We ran bond-order (force field) on hexagonal CdSe ((10-10) biaxial strain, ε = +0.5%) and found that its volume is 28 Å³/atom. Experiment gives unstrained CdSe (P63mc) a volume of 28.05 Å³/atom (diffraction).
We ran PET-OMat-S (machine-learned potential) on BaAu2P2 in P21/m and found that its volume is 22 Å³/atom.